First-principles data

* Sr$_{3}$VSe$_{5}$ in Pnma: r2SCAN+D4 theoretical least direct gap 0.37 eV, theoretical band gap with spin-orbit coupling 0.35 eV
* indium monoselenide in R3m: HSE06+D3 theoretical least direct gap 1.13 eV, theoretical band gap with spin-orbit coupling 1.10 eV, density 5.72 g/cm³, energy above competing phases 7 meV/atom; vs experimental value: smallest direct gap = 1.35 eV (rhombohedral), band gap = 1.32 eV (rhombohedral, indirect), density = 5.53 g/cm³ (rhombohedral)
* LiCa2InSi2 in Pnma: HSE theoretical least direct gap 0.27 eV
* Cu2MgSiTeSe3 in Cm: HSE theoretical least direct gap 1.79 eV, theoretical band gap with spin-orbit coupling 1.70 eV
* Cu$_{2}$Si$_{2}$O$_{5}$ in P2/c: HSE theoretical least direct gap 4.02 eV, density 2.95 g/cm³, energy above competing phases 36 meV/atom
* ThAl4C4 in P4/n: HSE theoretical least direct gap 0.78 eV, theoretical band gap with spin-orbit coupling 0.60 eV
* Sr2Ga(PO4)(OH)4 in I-4: r²SCAN theoretical least direct gap 5.13 eV
* lutetium oxysulfide in P-3m1: HSE theoretical least direct gap 4.26 eV, theoretical band gap with spin-orbit coupling 4.13 eV; vs experimental value: optical gap = 4.48 eV (at an unstated temperature, by diffuse reflectance, on a powder), band gap = 4.48 eV (powder, diffuse reflectance)
* TlPaO$_{3}$ in Pm-3m: HSE theoretical least direct gap 4.19 eV
* HgCdTe2 in I-42d: HSE theoretical least direct gap 0.75 eV, theoretical band gap with spin-orbit coupling 0.45 eV
* Na4GaVN4 in P21/c: r²SCAN theoretical least direct gap 2.07 eV
* Pr$_{2}$Br$_{5}$ in P2$_{1}$/m: HSE (remark: 4f levels left out) theoretical least direct gap 1.06 eV, theoretical band gap with spin-orbit coupling 0.91 eV
* Ba$_{3}$ZnRuIrO$_{9}$ in P-3m1: HSE theoretical least direct gap 1.33 eV
* LaYO2(CN2) in P21/c: HSE theoretical least direct gap 4.59 eV
* CsZnAsO4 in P21/c: HSE theoretical least direct gap 5.19 eV, theoretical band gap with spin-orbit coupling 5.12 eV
* Rb$_{2}$SiTe$_{3}$ in C2/m: HSE theoretical least direct gap 1.71 eV